Calculations on Ga2TeSe (P-1) with r2SCANh yield a computed largest gap near EF of 1.104 eV and a computed HOMO-LUMO gap of 1.104 eV. When GaTe0.5Se0.5 (alloy, monoclinic, C2/m) is measured, the band gap is 1.8 eV (nanostructure, photoluminescence).

With DD-RSH-CAM, we obtain for Ag substituting for Mg in Mg4P6N12S (I-43m) (12.5% Ag) (remark: doubtful: the run may have ended in a false, metastable or unconverged electronic or spin state) a computed largest gap near EF of 5.914 eV and a computed HOMO-LUMO gap of 0.000 eV.

With GGA-PBEsol, we obtain for Se substituting for P in Cd2Si2PAs3 (C2) (1 in 4) a computed largest gap near EF of 0.706 eV and a computed HOMO-LUMO gap of 0.000 eV.

With RS-DDH, we obtain for In3AlO6 (P-6m2) a computed largest gap near EF of 3.457 eV and a computed HOMO-LUMO gap of 3.457 eV.

With r2SCAN+D3(BJ)-ATM, we obtain for Zr replacing W in wolframite-type ZnWO4 (1 in every 8 substituted) a computed largest gap near EF of 3.084 eV and a computed HOMO-LUMO gap of 0.000 eV.

With GGA-PBEsol, we obtain for In replacing Si (site 5 of 5) in triclinic CaSi2O5 (1 in every 8 substituted) a computed largest gap near EF of 3.254 eV and a computed HOMO-LUMO gap of 0.345 eV.

Calculations on Se replacing O (site 1 of 3) in Sr2SnO4 (P42/ncm) (1 in every 16 substituted) with HSE06 hybrid DFT yield a computed largest gap near EF of 3.028 eV and a computed HOMO-LUMO gap of 3.028 eV. In experiments on undoped Sr2SnO4 (Cmce), the optical gap is 4.6 eV (roughly, at an unstated temperature, by optical absorption).

Calculations on K2NiBr5 (I4mm) with HSE06 hybrid DFT (remark: doubtful) yield a computed largest gap near EF of 1.126 eV.

With r2SCAN meta-GGA, we obtain for Na2CaZn2O4 (C2/m) a computed largest gap near EF of 2.326 eV and a computed HOMO-LUMO gap of 2.326 eV.

With HSE06 hybrid DFT, we obtain for a neutral vacancy on the S sublattice (next to 1 Mg and 3 Zn) in MgCdZn6S8 (P-42m) (32-atom supercell) a computed largest gap near EF of 2.724 eV and a computed HOMO-LUMO gap of 2.724 eV.

With r2SCAN+rVV10, we obtain for As replacing Zn in LiNbO3-type ZnGeO3 (R3c) (1 in every 8 substituted) a computed largest gap near EF of 1.456 eV and a computed HOMO-LUMO gap of 0.000 eV.

Calculations on K2NiPbN6O12 (Fm-3) with HSE06 hybrid DFT yield a computed largest gap near EF of 3.427 eV, a computed HOMO-LUMO gap of 3.427 eV and a highest spin magnetic moment among all atomic sites of 1.646 μB.